DFT results

Calculations on the (110) surface of PdPb4 in Ccce (8.8 Å film) with GGA-PBEsol yield a γ_surf of 0.57 J m⁻².
Calculations on PtSn4-type IrSn4 with GGA-PBE yield a volume per atom of 23.9 Å^3/atom. When IrSn4 (I41/acd) is measured, the volume is 22.66 Å³/atom (diffraction).
Calculations on Bi_Zn in MgZnO2 in R-3m, No. 166 (1/8 substitution) with PET-OMat-S (machine-learned potential) yield a ΔE_sub of 3.76 eV.
With r2SCAN meta-GGA, we obtain for B2 CoTi in Pm-3m, No. 221 a magnetization M of 0.45 μB/atom.
With GGA-PBEsol, we obtain for CoPtNi6Si8 in Pm, No. 6 an average distance from Pt to its 10 nearest neighbors of 2.560 Å and an average distance from Co to its 10 nearest neighbors of 2.456 Å.
With HSE06@PBE, we obtain for NaMgAs in P4/nmm, No. 129 a calculated width of the largest electronic gap close to E_F of 1.715 eV and a calculated energy gap between occupied and unoccupied states of 1.715 eV.
With GGA-PBEsol, we obtain for a thin film exposing the (111) face of NiAg3 (~9 Å thick, outermost Ag replaced by Pt) a calculated energy gap of 0.00 eV.
Calculations on the (11-20) surface plane of HfGa in P-6m2, No. 187 (6.2 Å slab) with GGA-PBEsol (remark: doubtful: it includes the strain energy of another functional's geometry) yield a γ_surf of 1.44 J m⁻².
Calculations on Si_Ga in GaFeO3 in R32, No. 155 (1/8 substitution) with GGA-PBE (remark: not the ground state) yield a total spin magnetic moment of the cell of 35 μB and a max. atomic spin moment m_s of 3.941 μB.
With PET-OMat-S (machine-learned potential), we obtain for neutral Se_i in zinc-blende BeSe (54-atom supercell, Se-rich conditions) an E_form of 4.43 eV.
Calculations on neutral Zn_Cd in Mg2CdZnTe4 in P3m1, No. 156 (simulation box of 32 atoms) with HSE06@PBE yield a calculated width of the largest electronic gap close to E_F of 1.891 eV and a calculated energy gap between occupied and unoccupied states of 1.891 eV.
With WC, we obtain for the (1 0 0) surface plane of Li2GeO3 in Cmc2_1, No. 36 (4.8 Å slab) an IP of 5.90 eV.
Calculations on Fe2CoNi in P4/mmm, No. 123 with DFT-LDA yield a magnetization M of 1.90 μB/atom.
Calculations on Al2Ti in Fm-3m with EAM (force field) yield a volume per atom of 21.0 Å^3/atom. In experiments on Al2Ti (Cmmm), the volume is 16.09 Å³/atom (diffraction).
With SevenNet-l3i5+D3(BJ) (machine-learned potential), we obtain for the (11-20) surface plane of ScCdInO4 in R3m, No. 160 (8.5 Å slab) a γ_surf of 1.18 J m⁻².
With r2SCAN+D3(BJ), we obtain for a neutral Al-on-Sb antisite in GaAl2As2Sb in P3m1 (24-atom cell, from the pure elements) (remark: doubtful: it includes the strain energy of another functional's geometry) an E_form of 2.32 eV.
With SevenNet-0 (machine-learned potential), we obtain for neutral V_Ge (next to 1 Si and 3 Sn) in SnSiGe2 in R3m, No. 160 (28-atom supercell, referenced to the pure elements) an E_form of 0.53 eV.
With GGA-PBE, we obtain for the (110) surface of zinc-blende InSb in F-43m (14.1 Å film) a calculated smallest direct gap of 0.405 eV. Measurements on bulk InSb (sphalerite, F-43m) find a band gap of 0.17 eV (300 K, direct).
Calculations on Ta4CoNi in I422, No. 97 with GGA-PBEsol (remark: doubtful: it includes the strain energy of another functional's geometry) yield a mixing enthalpy with respect to I4/mcm Ta2Co and I4/mcm Ta2Ni of -6.361 meV/atom.
Calculations on LiMg2Pt in Fm-3m, No. 225 with r2SCAN meta-GGA yield a near-Fermi-level density of states (DOS, window half-width ≈ 0.4 eV) of 0.326 states/eV per atom.
With GGA-PBEsol, we obtain for a neutral N vacancy in TiHfCN in P4/mmm (32-atom cell) a mean outward relaxation of the nearest neighbours around the defect of 0.128 Å and a maximum host-atom displacement of 0.154 Å.
With PET-OMat-S (machine-learned potential), we obtain for the (11-20) surface plane of In3PAs2 in P3m1, No. 156 (6.5 Å slab) a γ_surf of 0.51 J m⁻².
With GGA-PBEsol, we obtain for Li2TiO3 in C2/c, No. 15 a calculated smallest direct gap of 2.489 eV.
With DFT-LDA, we obtain for Ta2NbC3 in Immm (remark: doubtful: it includes the strain energy of another functional's geometry) an E_form of -0.66 eV atom⁻¹.